Relaxed structures from a DFT study of interstitial Ag in TeO2 (P41212)

They can include metastable forms and reference structures, such as a clean host or a free molecule. Learned potentials proposed many of the starting structures, and made any amorphous part.

A periodic cell (AgO32Te16, charge +1), relaxed in r2SCAN with forces of up to 0.30 eV/Å left:
49
Lattice="-9.6885 0 0 0 -9.6885 0 -4.8443 -4.8443 7.7035" pbc="T T T"
O -2.953 -1.263 0.441
O -3.011 -6.035 0.472
O -7.986 -1.153 0.494
O -8.095 -6.109 0.595
Ag -5.284 -6.777 1.009
O -3.962 -8.602 1.333
O -8.989 -3.582 1.411
O -4.179 -3.509 1.375
O -9.168 -8.522 1.458
Te -2.365 -7.038 1.933
Te -7.431 -2.271 1.913
Te -7.715 -7.268 2.035
Te -2.517 -2.317 1.975
O -6.162 -10.312 2.434
O -10.984 -5.374 2.42
O -10.993 -10.409 2.477
O -6.262 -5.551 2.637
O -3.663 -6.606 3.246
O -8.557 -11.473 3.345
O -3.732 -11.454 3.305
O -8.812 -6.665 3.429
Te -4.986 -9.821 3.813
Te -4.976 -4.926 3.841
Te -9.832 -9.867 3.859
Te -9.88 -4.904 3.893
O -6.518 -8.407 4.301
O -11.495 -3.601 4.29
O -11.406 -8.496 4.355
O -6.512 -3.647 4.381
O -10.358 -10.937 5.309
O -5.555 -10.888 5.265
O -10.519 -5.977 5.289
O -5.339 -6.05 5.321
Te -12.041 -7.391 5.724
Te -6.997 -7.286 5.729
Te -11.988 -12.272 5.8
Te -7.104 -12.244 5.796
O -8.345 -8.853 6.197
O -8.322 -4.281 6.227
O -13.153 -9.064 6.335
O -13.285 -4.149 6.281
O -10.808 -13.001 7.063
O -5.904 -7.904 7.135
O -5.966 -12.791 7.192
O -10.827 -7.819 7.15
Te -14.441 -14.447 7.641
Te -9.549 -9.3 7.552
Te -14.397 -9.519 7.682
Te -9.373 -4.918 7.658

A periodic cell (AgO32Te16, charge +3), relaxed in r2SCAN with forces of up to 0.18 eV/Å left:
49
Lattice="-9.6885 0 0 0 -9.6885 0 -4.8443 -4.8443 7.7035" pbc="T T T"
Ag -4.761 -6.85 0.252
O -7.949 -5.925 0.539
O -3.01 -1.15 0.52
O -7.993 -1.037 0.564
O -3.127 -5.925 0.893
O -4.151 -8.548 1.143
O -9.16 -8.323 1.411
O -9.06 -3.489 1.362
O -4.346 -3.351 1.381
Te -7.541 -7.141 1.929
Te -7.466 -2.257 1.893
Te -2.5 -2.288 1.992
Te -2.234 -7.104 2.148
O -6.096 -10.373 2.379
O -5.989 -5.659 2.415
O -10.918 -10.456 2.453
O -10.866 -5.52 2.471
O -8.506 -11.473 3.415
O -3.65 -11.445 3.368
O -8.53 -6.546 3.422
O -3.48 -6.723 3.533
Te -5.033 -9.819 3.812
Te -4.957 -4.971 3.806
Te -9.799 -9.907 3.885
Te -9.774 -4.928 3.975
O -11.432 -8.501 4.293
O -6.601 -8.542 4.327
O -6.557 -3.772 4.29
O -11.467 -3.636 4.315
O -5.58 -10.996 5.204
O -5.401 -6.127 5.244
O -10.408 -10.926 5.347
O -10.493 -6.095 5.254
Te -12.192 -7.372 5.585
Te -7.066 -12.283 5.675
Te -12.118 -12.243 5.709
Te -7.016 -7.304 5.691
O -8.543 -4.378 6.125
O -13.34 -9.017 6.163
O -8.5 -8.841 6.218
O -13.309 -4.151 6.254
O -11.071 -7.941 7.148
O -11.016 -12.896 7.158
O -6.059 -12.805 7.155
O -6.015 -7.94 7.15
Te -9.692 -9.141 7.583
Te -9.485 -5.076 7.597
Te -14.427 -14.372 7.7
Te -14.412 -9.49 7.667

A periodic cell (AgO32Te16, charge -1), relaxed in r2SCAN with forces of up to 0.42 eV/Å left:
49
Lattice="-9.6885 0 0 0 -9.6885 0 -4.8443 -4.8443 7.7035" pbc="T T T"
Te -4.665 -9.651 0.012
Te -9.583 -4.696 0.011
Ag -5.403 -6.306 0.211
O -2.797 -5.92 0.463
O -8.055 -6.017 0.639
O -7.958 -1.108 0.56
O -3.205 -1.108 0.768
O -4.208 -8.261 1.218
O -9.109 -8.425 1.408
O -9.081 -3.502 1.4
Te -2.472 -7.087 1.876
Te -7.409 -2.307 1.914
Te -7.513 -7.186 2.009
O -4.385 -3.525 2.065
Te -2.63 -2.337 2.114
O -5.939 -10.444 2.398
O -10.864 -5.538 2.433
O -10.93 -10.506 2.455
O -6.236 -5.578 2.552
O -3.666 -6.546 3.231
O -8.414 -11.408 3.387
O -8.605 -6.653 3.454
O -3.505 -11.326 3.658
Te -4.993 -4.96 3.823
Te -9.806 -9.862 3.884
Te -4.971 -9.794 3.873
Te -9.846 -4.966 3.894
O -6.526 -8.41 4.094
O -11.583 -3.742 4.252
O -6.583 -3.621 4.347
O -11.419 -8.551 4.454
O -10.403 -11.126 5.153
O -5.619 -10.828 5.307
O -10.43 -6.051 5.294
O -5.59 -6.143 5.251
Te -7.152 -7.448 5.619
Te -12.072 -12.288 5.68
O -8.505 -9.139 5.657
Te -7.176 -12.27 5.794
Te -12.009 -7.4 5.806
O -8.374 -4.285 6.283
O -13.356 -4.205 6.268
O -13.174 -9.036 6.388
O -10.939 -13.042 6.999
O -6.029 -8.112 6.996
O -6.019 -12.828 7.174
O -10.842 -7.722 7.259
Te -14.448 -14.428 7.702
Te -9.113 -8.896 7.66

A periodic cell (AgO32Te16, atomic moments summing to 0.8 μB), relaxed in r2SCAN with forces of up to 0.18 eV/Å left:
49
Lattice="-9.6885 0 0 0 -9.6885 0 -4.8443 -4.8443 7.7035" pbc="T T T"
Te -9.598 -4.673 0.006
Te -4.622 -0.01 0.001
Ag -5.328 -6.463 0.351
O -2.914 -5.973 0.498
O -7.966 -1.103 0.542
O -8.053 -5.995 0.618
O -3.139 -1.232 0.625
O -4.138 -8.389 1.281
O -9.112 -8.428 1.416
O -9.094 -3.49 1.396
Te -2.436 -7.101 1.902
O -4.282 -3.455 1.873
Te -7.435 -2.284 1.918
Te -7.552 -7.19 1.987
Te -2.553 -2.307 2.095
O -10.957 -10.375 2.433
O -5.988 -10.435 2.407
O -10.895 -5.505 2.423
O -6.186 -5.611 2.554
O -3.634 -6.598 3.28
O -8.476 -11.413 3.374
O -8.632 -6.635 3.427
O -3.518 -11.329 3.587
Te -4.954 -5.009 3.839
Te -9.846 -9.845 3.883
Te -4.981 -9.795 3.86
Te -9.853 -4.956 3.884
O -6.547 -8.403 4.144
O -11.578 -3.728 4.26
O -11.436 -8.538 4.441
O -6.547 -3.673 4.369
O -10.42 -11.074 5.188
O -5.608 -10.847 5.291
O -5.435 -6.162 5.278
O -10.429 -6.057 5.281
Te -7.114 -7.366 5.626
Te -12.071 -12.304 5.706
Te -7.143 -12.282 5.783
O -8.509 -8.942 5.794
Te -12.034 -7.368 5.773
O -8.352 -4.284 6.282
O -13.361 -4.199 6.255
O -13.231 -8.98 6.359
O -10.925 -13.077 7
O -6.114 -8.077 7.068
O -6.001 -12.802 7.19
O -10.873 -7.747 7.249
Te -14.451 -14.423 7.695
Te -9.288 -8.966 7.654

A periodic cell (AgO32Te16, charge +2, atomic moments summing to 0.9 μB), relaxed in r2SCAN with forces of up to 0.31 eV/Å left:
49
Lattice="-9.6885 0 0 0 -9.6885 0 -4.8443 -4.8443 7.7035" pbc="T T T"
Te -9.607 -9.535 0.015
Ag -4.813 -6.857 0.136
O -7.934 -5.931 0.543
O -2.938 -1.155 0.49
O -8.012 -1.043 0.568
O -3.078 -5.907 0.768
O -4.148 -8.551 1.247
O -9.137 -8.321 1.398
O -9.069 -3.493 1.375
O -4.301 -3.29 1.401
Te -7.504 -7.136 1.931
Te -7.465 -2.251 1.905
Te -2.487 -2.28 1.984
Te -2.292 -7.064 2.052
O -6.099 -10.38 2.396
O -6.003 -5.64 2.424
O -10.837 -5.514 2.42
O -10.898 -10.427 2.454
O -8.504 -11.465 3.413
O -3.621 -11.388 3.358
O -8.513 -6.541 3.405
O -3.492 -6.671 3.463
Te -5.027 -9.821 3.824
Te -4.945 -5.002 3.824
Te -9.818 -9.894 3.915
Te -9.802 -4.941 3.927
O -6.635 -8.566 4.338
O -6.57 -3.794 4.341
O -11.525 -3.705 4.28
O -11.443 -8.543 4.354
O -5.549 -11.013 5.206
O -5.394 -6.181 5.231
O -10.457 -6.112 5.23
O -10.418 -11.01 5.309
Te -12.146 -7.353 5.619
Te -12.138 -12.312 5.7
Te -7.088 -12.279 5.698
Te -7.049 -7.331 5.701
O -13.297 -8.999 6.226
O -8.535 -8.804 6.241
O -8.51 -4.301 6.197
O -13.396 -4.179 6.215
O -11.063 -13.028 7.103
O -6.031 -7.972 7.148
O -6.067 -12.791 7.182
O -11.027 -7.781 7.185
Te -9.726 -9.106 7.632
Te -14.41 -9.501 7.676
Te -9.436 -5.049 7.661

A periodic cell (AgO32Te16, charge +3), relaxed in r2SCAN with forces of up to 0.15 eV/Å left:
49
Lattice="-9.6885 0 0 0 -9.6885 0 -4.8443 -4.8443 7.7035" pbc="T T T"
Te -9.311 -4.718 0
Te -9.427 -9.609 0.057
Te -4.625 -9.474 0.082
O -7.839 -6.011 0.513
O -7.884 -1.258 0.536
O -3.067 -1.123 0.52
Ag -2.259 -5.194 0.734
O -4.036 -3.766 1.217
O -8.903 -8.503 1.487
O -8.944 -3.606 1.468
O -4.081 -8.422 1.561
Te -7.343 -7.122 2.011
Te -7.357 -2.318 2.011
Te -2.573 -2.183 1.993
O -11.016 -10.298 2.499
O -6.27 -10.3 2.508
Te -2.385 -7.485 2.467
O -6.149 -5.478 2.507
O -10.983 -5.72 2.702
O -3.855 -11.456 3.292
O -8.594 -11.518 3.414
O -8.534 -6.614 3.38
O -3.752 -6.647 3.43
Te -9.68 -9.913 3.82
Te -5.133 -9.829 3.921
Te -4.936 -5.007 3.851
Te -9.759 -4.987 3.971
O -6.623 -8.449 4.348
O -11.539 -8.219 4.253
O -11.331 -3.638 4.383
O -6.646 -3.618 4.353
O -10.486 -10.752 5.277
O -5.451 -6.03 5.336
O -5.736 -10.944 5.357
O -10.331 -6.037 5.438
Te -11.932 -12.301 5.845
Te -7.13 -7.327 5.802
Te -6.983 -12.402 5.939
Te -12.064 -7.16 5.857
O -8.694 -8.701 6.059
O -13.166 -8.905 6.239
O -8.29 -4.147 6.316
O -13.106 -4.243 6.355
O -8.064 -11.226 6.821
O -10.715 -12.741 7.218
O -6.107 -8.121 7.173
O -5.801 -12.81 7.291
O -10.961 -7.861 7.254
Te -9.77 -9.405 7.425

A periodic cell (AgO32Te16, charge +3), relaxed in r2SCAN with forces of up to 0.12 eV/Å left:
49
Lattice="-9.6885 0 0 0 -9.6885 0 -4.8443 -4.8443 7.7035" pbc="T T T"
Te -4.682 -9.414 0.001
O -3.018 -5.986 0.298
O -7.991 -6.023 0.397
O -8.158 -1.145 0.361
O -3.194 -1.283 0.57
O -9.025 -8.484 1.302
O -4.055 -8.357 1.425
O -9.003 -3.598 1.432
O -4.282 -3.751 1.528
Te -7.435 -7.096 1.834
Te -2.421 -7.012 1.758
Te -7.554 -2.241 1.826
Te -2.347 -2.258 1.923
O -6.156 -5.374 2.225
O -10.841 -5.424 2.309
O -11.015 -10.295 2.384
O -6.178 -10.313 2.468
O -3.511 -6.17 3.083
O -8.638 -11.384 3.249
O -8.567 -6.645 3.24
O -3.739 -11.603 3.308
Te -4.894 -4.512 3.308
Te -4.879 -10.067 3.782
Te -9.812 -9.736 3.781
Te -9.748 -4.995 3.807
Ag -4.874 -7.22 4.232
O -6.611 -3.652 4.174
O -11.261 -3.579 4.312
O -11.494 -8.566 4.351
O -6.514 -8.33 4.828
O -10.311 -6.145 5.203
O -5.464 -11.061 5.26
O -10.22 -10.837 5.255
Te -7.096 -12.288 5.692
Te -11.826 -12.15 5.71
Te -11.911 -7.386 5.766
O -13.069 -4.081 6.105
Te -7.329 -7.303 6.174
O -13.42 -8.808 6.29
O -8.566 -8.849 6.342
O -8.338 -4.168 6.287
O -5.479 -5.795 6.378
O -5.926 -12.87 7.129
O -10.743 -12.676 7.186
O -10.917 -8.028 7.248
Te -14.251 -14.274 7.422
Te -9.669 -9.651 7.633
O -6.306 -8.017 7.618
Te -14.447 -9.529 7.688

A periodic cell (AgO32Te16, charge +2, atomic moments summing to 0.9 μB), relaxed in r2SCAN with forces of up to 0.31 eV/Å left:
49
Lattice="-9.6885 0 0 0 -9.6885 0 -4.8443 -4.8443 7.7035" pbc="T T T"
Te -9.559 -4.726 0.015
Te -4.769 -9.577 0.085
Te -4.771 -4.674 0.141
O -3.041 -1.154 0.425
O -7.936 -5.934 0.532
O -8.034 -1.042 0.483
O -3.149 -5.983 0.559
O -4.111 -8.412 1.391
O -9.145 -8.323 1.379
O -9.034 -3.522 1.391
O -4.158 -3.521 1.524
Te -2.456 -7.179 1.832
Te -7.528 -2.233 1.843
Te -7.507 -7.178 1.892
Te -2.385 -2.202 1.855
O -10.864 -10.316 2.392
O -6.077 -10.181 2.395
O -10.983 -5.531 2.437
O -6.022 -5.709 2.485
O -3.49 -11.186 3.233
O -8.541 -11.431 3.336
O -8.56 -6.584 3.332
O -3.577 -6.813 3.38
Ag -5.074 -2.758 3.625
Te -9.816 -9.846 3.916
Te -5.155 -9.465 3.879
Te -4.827 -5.421 3.891
Te -9.859 -5.033 3.873
O -11.517 -3.785 4.415
O -11.436 -8.67 4.47
O -6.83 -8.613 4.461
O -6.674 -3.788 4.546
O -5.511 -10.921 5.077
O -10.284 -11.08 5.268
O -5.446 -6.433 5.317
O -10.339 -6.204 5.278
Te -11.958 -12.267 5.792
Te -11.96 -7.446 5.801
Te -7.388 -12.318 5.867
Te -7.264 -7.42 5.906
O -13.38 -8.976 6.269
O -8.565 -4.154 6.282
O -13.436 -4.053 6.26
O -8.56 -8.941 6.385
O -10.939 -12.875 7.269
O -6.21 -12.717 7.294
O -10.956 -7.95 7.325
O -6.148 -8.01 7.295
Te -14.493 -14.336 7.687

A periodic cell (AgO32Te16, charge +2, atomic moments summing to 0.9 μB), relaxed in r2SCAN with forces of up to 0.24 eV/Å left:
49
Lattice="-9.6885 0 0 0 -9.6885 0 -4.8443 -4.8443 7.7035" pbc="T T T"
O -8.169 -6.16 0.486
O -2.976 -6.114 0.476
O -3.085 -1.286 0.472
O -7.978 -1.218 0.464
O -3.973 -8.656 1.36
O -8.981 -3.64 1.396
O -4.167 -3.635 1.433
O -9.189 -8.634 1.454
Te -7.853 -7.339 1.889
Te -2.214 -7.036 1.938
Te -7.462 -2.319 1.921
Ag -5.237 -7.157 1.986
Te -2.584 -2.34 1.978
O -11.086 -10.417 2.533
O -6.225 -10.345 2.498
O -10.977 -5.371 2.466
O -6.191 -5.457 2.692
O -3.567 -6.633 3.228
O -3.81 -11.566 3.348
O -8.645 -11.536 3.314
O -8.816 -6.732 3.355
Te -9.858 -9.91 3.866
Te -5.01 -9.917 3.873
Te -9.838 -4.924 3.946
Te -5.05 -4.716 4.007
O -11.399 -8.528 4.36
O -6.496 -8.421 4.359
O -11.397 -3.662 4.421
O -6.603 -3.581 4.391
O -10.399 -6.063 5.325
O -10.338 -10.962 5.365
O -5.593 -10.927 5.355
O -5.447 -5.93 5.404
Te -11.987 -7.46 5.779
Te -7.109 -7.367 5.775
Te -11.927 -12.256 5.872
Te -7.184 -12.229 5.894
O -8.426 -4.251 6.24
O -13.231 -9.06 6.289
O -8.317 -8.983 6.302
O -13.288 -4.171 6.316
O -6.018 -12.896 7.201
O -10.813 -8.002 7.175
O -5.926 -7.839 7.175
O -10.82 -12.882 7.27
Te -14.473 -9.489 7.645
Te -4.777 -4.892 7.583
Te -9.518 -9.503 7.658
Te -9.508 -4.891 7.653

A periodic cell (AgO32Te16, charge +1), relaxed in r2SCAN with forces of up to 0.21 eV/Å left:
49
Lattice="-9.6885 0 0 0 -9.6885 0 -4.8443 -4.8443 7.7035" pbc="T T T"
Te -9.583 -9.538 0.042
Te -9.621 -4.677 0.049
O -7.894 -5.896 0.445
O -3.257 -5.878 0.407
O -7.993 -1.118 0.526
O -3.094 -1.028 0.554
O -8.912 -8.335 1.321
O -4.295 -8.347 1.348
O -9.032 -3.501 1.391
O -4.272 -3.45 1.35
Te -2.787 -7.09 1.757
Te -7.367 -2.321 1.833
Te -7.254 -6.966 1.863
Te -2.634 -2.286 1.885
O -6.127 -10.381 2.41
O -10.93 -5.368 2.364
O -6.03 -5.386 2.354
O -10.86 -10.513 2.501
Ag -10.205 -7.69 3.109
O -3.703 -11.412 3.331
O -3.736 -6.572 3.279
O -8.369 -6.393 3.262
O -8.439 -11.605 3.376
Te -9.701 -10.175 3.942
Te -5.027 -9.86 3.853
Te -4.991 -4.959 3.888
Te -9.969 -4.763 3.872
O -6.695 -8.631 4.384
O -6.613 -3.792 4.425
O -11.642 -3.733 4.354
O -11.527 -8.716 4.584
O -10.421 -6.104 5.127
O -5.513 -11.033 5.249
O -5.502 -6.212 5.2
O -10.313 -11.266 5.331
Te -7.169 -7.404 5.73
Te -12.102 -12.287 5.813
Te -7.142 -12.274 5.769
Te -12.132 -7.418 5.782
O -8.631 -8.887 6.215
O -13.422 -4.168 6.234
O -13.421 -8.916 6.301
O -8.537 -4.128 6.263
O -11.04 -12.932 7.221
O -6.154 -7.989 7.219
O -6.111 -12.796 7.258
O -11.017 -7.79 7.275
Te -9.606 -14.433 7.671
Te -9.702 -9.419 7.658

A periodic cell (AgO32Te16, atomic moments summing to 0.8 μB), relaxed in r2SCAN with forces of up to 0.23 eV/Å left:
49
Lattice="-9.6885 0 0 0 -9.6885 0 -4.8443 -4.8443 7.7035" pbc="T T T"
Te -4.725 -9.534 0.013
Te -9.646 -9.358 0.062
Te -4.797 -4.692 0.167
O -7.905 -6.059 0.505
O -3.148 -5.967 0.488
O -3.189 -1.266 0.501
O -8.019 -1.062 0.652
O -8.977 -3.617 1.291
O -4.143 -8.454 1.44
O -9.072 -8.283 1.495
O -4.109 -3.712 1.639
Te -2.595 -7.096 1.91
Te -7.367 -2.322 1.888
Te -2.546 -2.317 1.926
Te -7.371 -7.116 1.978
O -10.803 -10.478 2.228
O -6.04 -10.414 2.403
O -6.133 -5.429 2.358
O -10.931 -5.511 2.486
O -3.766 -6.53 3.271
O -8.508 -11.494 3.355
O -3.566 -11.359 3.379
O -8.469 -6.523 3.368
Te -9.773 -9.899 3.705
Te -5.019 -4.952 3.814
Te -5.003 -9.85 3.869
O -11.414 -8.51 3.858
Te -9.802 -4.93 3.855
O -6.766 -8.679 4.375
O -11.445 -3.768 4.447
O -6.67 -3.713 4.378
O -10.437 -10.922 5.148
O -5.722 -6.144 5.085
O -5.542 -11.05 5.21
O -10.195 -6.129 5.292
Te -7.196 -12.228 5.738
Te -11.453 -7.689 5.657
Te -11.953 -12.216 5.782
Te -7.308 -7.53 5.775
O -13.307 -9.272 6.226
O -8.41 -4.164 6.324
O -8.605 -8.948 6.375
Ag -4.083 -6.854 6.414
O -13.304 -4.046 6.383
O -6.063 -8.055 7.096
O -10.808 -12.737 7.198
O -6.061 -12.689 7.207
Te -14.354 -9.737 7.702
O -10.845 -7.838 7.666

A periodic cell (AgO32Te16, charge +3), relaxed in r2SCAN with forces of up to 0.33 eV/Å left:
49
Lattice="-9.6885 0 0 0 -9.6885 0 -4.8443 -4.8443 7.7035" pbc="T T T"
O -7.761 -6.11 0.358
O -3.272 -6.067 0.403
O -3.108 -1.215 0.356
O -7.98 -1.177 0.464
O -8.923 -8.553 1.362
O -4.183 -8.617 1.367
O -8.991 -3.608 1.369
O -4.164 -3.59 1.363
Te -2.964 -7.248 1.782
Te -7.036 -7.06 1.818
Te -7.433 -2.279 1.917
Te -2.621 -2.279 1.864
Ag -10.121 -7.13 2.141
O -6.137 -5.407 2.431
O -6.249 -10.35 2.473
O -11.057 -10.324 2.455
O -11.03 -5.49 2.806
O -8.423 -6.595 3.081
O -8.654 -11.56 3.319
O -3.801 -11.479 3.25
O -3.911 -6.72 3.276
Te -9.836 -9.921 3.841
Te -5.011 -9.864 3.804
Te -4.991 -4.9 3.891
Te -9.853 -4.62 4.067
O -6.566 -8.498 4.306
O -11.313 -8.367 4.319
O -6.533 -3.644 4.364
O -11.426 -3.547 4.381
O -10.424 -10.896 5.341
O -5.473 -10.929 5.309
O -5.487 -6.053 5.282
O -10.232 -5.868 5.449
Te -7.131 -7.422 5.727
Te -11.98 -7.339 5.723
Te -7.064 -12.192 5.785
Te -12.035 -12.172 5.886
O -8.41 -8.974 6.239
O -13.172 -8.944 6.224
O -13.311 -4.154 6.231
O -8.481 -4.108 6.207
O -5.968 -7.983 7.127
O -10.874 -12.883 7.187
O -6.039 -12.826 7.238
O -10.819 -7.791 7.159
Te -9.602 -4.882 7.504
Te -14.363 -9.464 7.597
Te -9.651 -9.409 7.594
Te -14.413 -4.815 7.611

A periodic cell (AgO32Te16, charge +3), relaxed in r2SCAN with forces of up to 0.26 eV/Å left:
49
Lattice="-9.6885 0 0 0 -9.6885 0 -4.8443 -4.8443 7.7035" pbc="T T T"
Te -4.467 -4.684 0.011
Te -4.59 -9.58 0.084
Te -9.451 -9.439 0.065
O -2.95 -5.951 0.538
O -7.863 -1.071 0.523
O -3.056 -1.221 0.605
Ag -7.092 -5.344 0.768
O -8.787 -3.768 1.169
O -4.081 -8.416 1.476
O -8.883 -8.326 1.484
O -4.115 -3.565 1.482
Te -2.476 -7.108 1.997
Te -2.49 -2.321 2.028
Te -7.384 -2.201 1.951
O -11.05 -10.304 2.482
O -6.09 -10.328 2.519
Te -7.174 -7.543 2.502
O -10.877 -5.524 2.496
O -6.111 -5.767 2.715
O -8.658 -11.47 3.263
O -3.611 -6.574 3.408
O -3.627 -11.543 3.539
O -8.514 -6.743 3.532
Te -4.793 -9.919 3.867
Te -9.927 -9.844 3.907
Te -9.738 -5.043 3.892
Te -4.892 -4.983 3.983
O -6.592 -8.269 4.314
O -11.434 -8.496 4.361
O -11.419 -3.69 4.351
O -6.485 -3.647 4.387
O -10.495 -10.999 5.319
O -5.627 -10.752 5.315
O -10.263 -6.079 5.363
O -5.444 -6.029 5.45
Te -7.095 -12.306 5.839
Te -11.939 -7.351 5.789
Te -11.81 -12.395 5.883
Te -7.183 -7.189 5.859
O -3.887 -8.671 6.015
O -8.344 -8.883 6.233
O -13.175 -4.089 6.257
O -8.279 -4.228 6.37
O -12.836 -11.143 6.716
O -5.891 -12.738 7.224
O -10.954 -8.167 7.186
O -10.705 -12.813 7.29
O -6.121 -7.9 7.289
Te -4.884 -9.423 7.415

A periodic cell (AgO32Te16, charge +2, atomic moments summing to 0.9 μB), relaxed in r2SCAN with forces of up to 0.21 eV/Å left:
49
Lattice="-9.6885 0 0 0 -9.6885 0 -4.8443 -4.8443 7.7035" pbc="T T T"
Te -9.538 -9.638 0.028
O -8.058 -6.093 0.428
O -3.124 -6.077 0.395
O -7.891 -1.369 0.393
O -3.192 -1.274 0.439
O -4.128 -3.679 1.35
O -4.155 -8.498 1.429
O -9.019 -3.729 1.415
O -8.927 -8.589 1.453
Te -7.49 -2.562 1.81
Te -2.6 -2.395 1.826
Te -7.454 -7.092 1.919
Te -2.63 -7.099 1.913
O -1.601 -10.256 2.409
O -11.09 -5.47 2.446
O -6.272 -5.422 2.447
O -6.066 -10.377 2.612
O -8.654 -11.531 3.119
O -3.863 -6.585 3.239
O -3.765 -11.644 3.29
O -8.672 -6.658 3.286
Te -9.916 -4.998 3.849
Te -5.032 -4.969 3.805
Te -4.662 -9.978 3.853
Te -10.311 -9.643 3.858
Ag -7.671 -9.894 3.955
O -11.688 -8.395 4.344
O -11.462 -3.709 4.395
O -6.611 -3.674 4.378
O -6.411 -8.344 4.454
O -10.587 -10.855 5.246
O -5.371 -10.902 5.334
O -10.402 -6.125 5.289
O -5.514 -6.028 5.312
Te -12.062 -12.343 5.831
Te -7.101 -7.247 5.848
Te -7.116 -12.351 5.864
Te -12.064 -7.268 5.902
O -8.409 -8.981 6.202
O -13.298 -8.935 6.312
O -13.218 -4.287 6.334
O -8.407 -4.167 6.311
O -5.939 -12.874 7.236
O -10.822 -12.771 7.19
O -10.871 -7.981 7.165
O -6.04 -7.894 7.273
Te -14.459 -9.609 7.617
Te -9.536 -9.594 7.596
Te -9.596 -14.387 7.699

A periodic cell (AgO32Te16, charge +2, atomic moments summing to 0.9 μB), relaxed in r2SCAN with forces of up to 0.24 eV/Å left:
49
Lattice="-9.6885 0 0 0 -9.6885 0 -4.8443 -4.8443 7.7035" pbc="T T T"
Te -4.626 -9.598 0.026
Te -9.66 -9.602 0.081
Te -4.591 -4.665 0.062
Te -0.06 -4.618 0.072
O -7.975 -5.928 0.399
O -3.092 -5.97 0.525
O -8.009 -1.163 0.526
O -2.983 -1.047 0.535
O -8.959 -8.397 1.338
O -4.212 -8.353 1.387
O -4.071 -3.468 1.408
O -9.117 -3.569 1.509
Te -7.355 -7.098 1.768
Te -2.574 -7.163 1.913
Te -7.371 -2.311 1.86
Te -2.474 -2.225 1.924
O -10.774 -10.265 2.339
O -10.826 -5.605 2.333
O -6.03 -5.504 2.308
O -6.046 -10.451 2.372
O -8.414 -6.557 3.236
O -8.423 -11.428 3.352
O -3.547 -11.355 3.351
O -3.606 -6.562 3.353
Te -9.702 -5.016 3.715
Te -9.605 -9.888 3.769
Te -5.008 -9.855 3.834
Te -5.016 -5.017 3.822
O -11.512 -4.022 4.297
O -6.635 -3.77 4.349
O -6.663 -8.654 4.351
O -11.475 -8.514 4.537
O -10.32 -11.053 5.08
O -5.443 -11.044 5.226
O -10.138 -6.204 5.163
O -5.552 -6.232 5.158
Te -12.144 -12.694 5.719
Te -7.155 -7.426 5.698
Te -7.113 -12.296 5.761
Te -11.809 -7.061 5.757
Ag -11.925 -10.027 6.01
O -13.405 -4.392 6.22
O -8.425 -9.026 6.265
O -8.437 -4.133 6.284
O -13.476 -8.733 6.413
O -10.976 -12.996 7.149
O -6 -12.825 7.199
O -6.121 -7.898 7.238
O -10.875 -7.795 7.224

A periodic cell (AgO32Te16, atomic moments summing to 0.8 μB), relaxed in r2SCAN with forces of up to 0.15 eV/Å left:
49
Lattice="-9.6885 0 0 0 -9.6885 0 -4.8443 -4.8443 7.7035" pbc="T T T"
Te -9.523 -4.729 0.021
O -3.202 -1.289 0.283
O -7.851 -5.977 0.384
O -3.146 -6.042 0.467
O -7.967 -1.173 0.538
O -8.93 -8.341 1.332
O -4.061 -8.516 1.423
O -8.911 -3.649 1.425
O -4.212 -3.574 1.432
Te -7.356 -7.081 1.843
Te -2.57 -2.282 1.767
O -1.226 -10.353 1.892
Te -2.543 -7.089 1.913
Te -7.347 -2.3 1.9
O -6.081 -5.442 2.41
O -11.043 -5.348 2.381
O -6.173 -10.339 2.485
O -8.539 -6.371 3.122
O -3.617 -11.327 3.201
O -8.538 -11.611 3.343
O -3.718 -6.546 3.275
Te -10.086 -10.346 3.746
Te -4.937 -9.834 3.827
Te -4.93 -4.913 3.791
Te -9.922 -4.811 3.807
O -11.678 -8.535 4.306
Ag -9.224 -8.033 4.426
O -6.585 -3.723 4.394
O -11.444 -3.61 4.41
O -6.491 -8.504 4.453
O -10.415 -6.094 5.102
O -5.432 -11.006 5.222
O -5.365 -6.082 5.233
O -10.197 -11.092 5.617
Te -12.133 -7.439 5.744
Te -7.105 -12.228 5.767
Te -6.915 -7.288 5.824
Te -11.958 -12.202 5.883
O -13.324 -9.02 6.255
O -13.246 -4.098 6.26
O -8.503 -4.074 6.258
O -8.301 -8.899 6.42
O -10.89 -7.955 7.074
O -6.031 -12.776 7.214
O -5.855 -7.854 7.272
O -10.972 -12.844 7.38
Te -14.372 -14.352 7.683
Te -9.559 -14.392 7.686
Te -9.543 -9.536 7.679

A periodic cell (AgO32Te16, charge +2, atomic moments summing to 0.9 μB), relaxed in r2SCAN with forces of up to 0.21 eV/Å left:
49
Lattice="-9.6885 0 0 0 -9.6885 0 -4.8443 -4.8443 7.7035" pbc="T T T"
Ag -4.935 -6.801 0.441
O -7.976 -5.99 0.545
O -2.966 -1.167 0.492
O -8.011 -1.089 0.538
O -3.021 -5.961 0.714
O -4.135 -8.579 1.295
O -9.13 -8.388 1.421
O -9.05 -3.53 1.398
O -4.277 -3.359 1.386
Te -7.473 -2.25 1.923
Te -7.563 -7.171 1.961
Te -2.507 -2.273 1.992
Te -2.271 -7.053 2.076
O -6.154 -10.356 2.426
O -10.965 -10.4 2.482
O -6.063 -5.625 2.462
O -10.883 -5.454 2.453
O -3.688 -11.424 3.348
O -8.562 -11.474 3.399
O -8.606 -6.573 3.406
O -3.536 -6.647 3.42
Te -5.025 -9.82 3.823
Te -4.962 -4.961 3.822
Te -9.828 -9.889 3.908
Te -9.806 -4.906 3.943
O -6.598 -8.491 4.323
O -11.494 -3.653 4.301
O -6.561 -3.736 4.348
O -11.43 -8.482 4.362
O -5.572 -10.952 5.243
O -10.415 -10.944 5.347
O -5.395 -6.116 5.258
O -10.471 -6.045 5.269
Te -12.148 -7.338 5.65
Te -7.094 -12.274 5.747
Te -7.028 -7.295 5.709
Te -12.107 -12.304 5.752
O -8.485 -8.821 6.213
O -8.464 -4.273 6.215
O -13.369 -4.176 6.227
O -13.257 -8.996 6.259
O -11.023 -13.027 7.135
O -5.996 -7.94 7.147
O -6.024 -12.787 7.193
O -10.987 -7.786 7.173
Te -9.686 -9.12 7.582
Te -14.451 -14.397 7.697
Te -14.409 -9.498 7.679
Te -9.443 -4.998 7.651
